Simulation summary

Sn incorporated on the Ga sublattice (9-fold site) in Hf₃Co₂Ga₄ (space group P-6) (dopant: Sn, 12.5%) was studied in vdW-DF2, where its density of states within about 0.4 eV of the Fermi level equals 0.464 states/eV per atom.
Y3Co (space group Pnma) was studied in r2SCAN, where its density of states within about 0.4 eV of the Fermi level equals 1.070 states/eV per atom.
Neutral interstitial Ca in Ca₂Zn₇Al (space group P-4m2) (30-atom simulation cell) was studied in r2SCAN, where its largest shift of a host atom equals 1.821 Å.
W incorporated on the Fe sublattice in Co₂FeSi (space group Fm-3m) (1-in-8 replacement) was studied in r2SCAN, where its lattice constant a equals 5.630 Å, its mean distance from the doped site to its 8 nearest neighbours equals 2.490 Å and its change in volume per atom equals 1.760 %.
A neutral Te vacancy (site 2 of 4) in TaV3Te8 (space group P-6m2) (36-atom cell, from the pure elements) was studied in MACE-MPA-0 (machine-learned potential) (remark: doubtful: it includes the strain energy of another functional's geometry), where its defect formation energy equals 1.7 eV.
Within r2SCAN+SOC, Ag incorporated on the Bi sublattice in Ni₂In₂Bi (space group P3m1) (1-in-6 replacement) (remark: doubtful: it includes the strain energy of another functional's geometry) is found to have a substitution energy of -0.8 eV.
Ni8Te (space group I4/mmm) was studied in SevenNet-0 (machine-learned potential), where its bulk modulus equals 191 GPa.
Within PBEsol, the (111) surface of CdO (space group Pm-3n) (5.4 Å film) is found to have a computed smallest direct gap of 1.297 eV. In experiments on bulk CdO (Fm-3m), the smallest direct gap is 2.28 eV (100 K, thermoreflectance).